Simulation summary

When trigonal SiSn in P3m1 is calculated with GGA-PBE, the volume is 28 Å³/atom. We ran r²SCAN on trigonal Sn$_3$N$_4$ in P31c and found that its calculated band gap is 0.7 eV. As measured, Sn3N4 (Fd-3m) has a band gap of 1.6 eV (powder, soft X-ray absorption and emission spectroscopy). When orthorhombic Sc$_3$AlN$_4$ in Cmmm is calculated with GGA-PBEsol, the lowest optical phonon at the zone centre (negative if imaginary) is 175.9 cm⁻¹. We ran GGA-PBEsol on trigonal VGaC2 in P3m1, no. 156 (-2.25% uniaxial strain along [0001]) and found that its hole mass (harmonic mean over directions) is 0.725 m_e. When ScCu3In2O6 in C2/m is calculated with vdW-DF-cx (remark: doubtful: it includes the strain energy of another functional's geometry), the energy of formation is -1.6 eV/atom. When rhombohedral CoNiSi$_4$ in R$\bar{3}$m is calculated with GGA-PBE, the energy of formation is -0.4 eV/atom. We ran PET-MAD-S 1.6 (machine-learned potential) on monoclinic W$_2$Ta$_2$Ge$_3$Si$_5$ in Pm and found that its bulk modulus is 168 GPa. We ran GGA-PBEsol on orthorhombic WCr$_3$O$_8$ in Cmmm (+0.8% (001) biaxial strain) and found that its net moment is 0.7 μB/atom. We ran EAM (force field) on hexagonal FeNi$_9$ in P$\bar{6}$m2 (remark: without LO-TO splitting) and found that its top optical phonon is 305 cm-1. When trigonal Zn$_2$SeTe in P3m1 is calculated with LDA, the calculated smallest direct gap is 0.487 eV. In the lab, ZnSe0.5Te0.5 (alloy, F-43m) shows a band gap of 2.3 eV. We ran r²SCAN on orthorhombic TiHfSi$_4$ in F222 (with the lattice vectors of TiVSi$_4$) and found that its density of states within about 0.2 eV of the Fermi level is 0.292 states/eV per atom. When monoclinic ZrSiO$_4$ in P2 is calculated with GGA-PBEsol, the bulk modulus is 38 GPa. Experimentally, ZrSiO4 (zircon, I41/amd) has a bulk modulus of 223.9 GPa (298 K, adiabatic). When SnSiO4 in Cmmm (-0.5% biaxial strain in the (001) plane) is calculated with PET-OMAD-S (machine-learned potential), the volume is 10 Å³/atom. We ran PBE0@PBE on trigonal WMoSSe$_3$ in P3m1 (+2% (0001) biaxial strain) and found that its calculated band gap is 1.8 eV. We ran HSE06@PBE on rhombohedral InGaO$_3$ in R3c (uniaxial strain ∥ [0001]: +1.5%) and found that its calculated band gap is 3.3 eV. Experiment gives unstrained InGaO3 (β-Ga2O3 type, C2/m) a band gap of 3.3 eV (approximate). We ran GGA-PBE on monoclinic Cd$_4$Ni$_2$Se$_3$Te$_3$ in Pm and found that its energy of formation is -0.3 eV/atom.